Simulation summary

Within PBEsol, Ge2BiSbTe5 [Cm] is found to have a mean atomic volume of 30.7 Å³/atom. A free-standing 2D crystal of ordered InSe0.5S0.5 was studied in HSE06 (remark: doubtful), where its EA equals 3.91 eV. hexagonal tungsten carbide was studied in PBE, where its average DOS within approximately ±0.4 eV of the Fermi level equals 0.146 states/eV per atom. The (10-10) surface plane of beta-potassium bismuth sulfide (7.2 Å film) was studied in PBE, where its ionization energy equals 4.36 eV. FeSi-type osmium monosilicide was studied in PBE, where its mean atomic volume equals 13.8 Å³/atom. Experimentally, it has a volume of 13.22 Å³/atom (diffraction). The (100) surface plane of ordered W0.5Mo0.5Si2 [C2/m, no. 12] (11.7 Å film) was studied in PBE (remark: doubtful: it includes the strain energy of another functional's geometry), where its surface energy equals 2.50 J/m². The (11-20) surface of KYS2 [R-3m] (8.1 Å film) was studied in PBE, where its ionization energy equals 4.71 eV. A neutral Sb vacancy in ZnSnAsSb [R3m] (28-atom cell) was studied in PBE, where its average DOS within approximately ±0.4 eV of the Fermi level equals 0.232 states/eV per atom.